Computed values

Nb4 O5 (#137) by r²SCAN+rVV10 => volume 12 Å³/atom; vs expt.: volume 11.83 Å³/atom (diffraction)
As1 Cs3 Se3 (#198) by r²SCAN+rVV10 => volume 41 Å³/atom